DFT results

compound & space group & system & experimental value & method & remark & heat of formation [eV per atom] \\
\hline
rubidium palladium telluride (Rb2Pd3Te4) & Fddd, No. 70 & - & - & WC & doubtful: it includes the strain energy of another functional's geometry & -0.59 \\
KAu4Sn2 intermetallic & I4/mcm, No. 140 & - & - & r2SCAN meta-GGA & doubtful: it includes the strain energy of another functional's geometry & -0.24 \\
HfTi2Nb2C2N3 & Imm2 & - & - & DFT (PBE) & doubtful: it includes the strain energy of another functional's geometry & -1.18 \\
Co3Ge2Se2 & R-3m, No. 166 & - & - & DFT (PBE) & doubtful: it includes the strain energy of another functional's geometry & -0.07 \\
tetradymite-type Sb2SeTe2 & - & sheet, 1 layer & - & r²SCAN+D4 & - & -0.15 \\
BAl3P4 & Cc, No. 9 & - & - & PET-OMat-S (machine-learned potential) & - & -0.43 \\
iridium oxide (IrO2) & P42/mnm, No. 136 & - & formation enthalpy = -243 kJ/mol, or -0.838 eV/atom (298 K, Barin thermochemical tables) & DFT-LDA & doubtful: it includes the strain energy of another functional's geometry & -1.14 \\
MgCdS2O8 & Amm2, No. 38 & - & - & r2SCAN meta-GGA & - & -1.83 \\
Al2PAs & P3m1, No. 156 & - & - & r²SCAN+D3(BJ) & doubtful: it includes the strain energy of another functional's geometry & -0.64 \\
tantalum oxide (Ta2O5) & Pmmn, No. 59 & - & Ta2O5 (phase not stated): formation enthalpy = -3.0014 eV/atom & DFT (PBE) & doubtful: it includes the strain energy of another functional's geometry & -2.92 \\
WSiC2 & R3m, No. 160 & - & - & WC & doubtful: it includes the strain energy of another functional's geometry & 0.28 \\
gallium aluminum antimonide (Ga2AlSb3) & Imm2, No. 44 & - & - & DFT (PBE) & - & -0.16 \\
strontium hafnium titanium oxide (Sr2HfTiO6) & P4/mmm, No. 123 & - & - & DFT (PBE) & - & -3.26 \\
cadmium mercury zinc telluride (CdHg2Zn2Te5) & Imm2, No. 44 & - & - & MACE-MPA-0 (machine-learned potential) & - & -0.36 \\
lutetium aluminum oxide (LuAlO3) & R3c, No. 161 & - & - & vdW-DF-C09 & - & -3.56 \\
palladium phosphide (PdP2) & C2/c, No. 15 & - & - & PET-OMAD-S+D3(BJ) (machine-learned potential) & - & -0.47 \\